First-principles data

* Se10Sn3Zr2 (C2/m): PBEsol0 calculated widest gap near the Fermi level 1.733 eV, calculated gap between filled and empty levels 1.733 eV
* CdTe3Zn2 (C2221), neutral cadmium antisite on the zinc site (CdZn) (site 1 of 2), 24-atom cell: r2SCAN+rVV10 calculated widest gap near the Fermi level 1.539 eV, calculated gap between filled and empty levels 1.539 eV
* F4O2Rb2Te (I4/m), cesium-for-rubidium substitution (CsRb), 1 in 8: GAM calculated widest gap near the Fermi level 3.192 eV, calculated gap between filled and empty levels 3.192 eV
* AlB2P3 (P3m1), neutral aluminum antisite on the phosphorus site (AlP) (site 4 of 6), 36-atom cell: r2SCAN0 calculated widest gap near the Fermi level 1.275 eV, calculated gap between filled and empty levels 1.275 eV
* Cd8Se5Te3 (P3m1), neutral Se vacancy (site 5 of 5), 48-atom cell: HSE06 calculated widest gap near the Fermi level 1.035 eV, calculated gap between filled and empty levels 1.035 eV
* clinopyroxene MgGeO3 (C2/c), Au substituting for Mg (site 1 of 2), 1 in 8: DD-PBE0 (remark: doubtful) calculated widest gap near the Fermi level 3.383 eV [measured: undoped MgGeO3 (Pbca): optical gap = 5.68 eV (polycrystal, 295 K, diffuse reflectance)]
* ordered AlAs0.75Sb0.25 (P3m1): HSE06 calculated widest gap near the Fermi level 1.088 eV, calculated gap between filled and empty levels 1.088 eV
* ordered WS0.25Te1.75 (Pm): GW (G₀W₀@r2SCAN) calculated widest gap near the Fermi level 1.016 eV, calculated gap between filled and empty levels 1.016 eV